Calculated properties

Formula  Symmetry  Theory  Result  experimental value
trigonal Pt2PdNi3O9  P3c1, #158  r2SCAN+U  density 8.71 g/cm³; energy above competing phases 18 meV/atom  -
orthorhombic ZrTiO4 (zirconium titanate)  Pca2_1, #29  r2SCAN with the gap of HSE06, with independent particles  film's extinction coefficient k at 365 nm 0.00; film's refractive index n at 365 nm 2.43  -
high-pressure δ-vanadium pentoxide  -  r2SCANh  volume 10.1 Å³ per atom  V2O5 (Pmmn): volume 12.65 Å³/atom (diffraction)
tetragonal Re2Ta2Ti(107) slab  I4/mmm, #139  GGA-PBEsol  surface energy 3.25 J/m²  -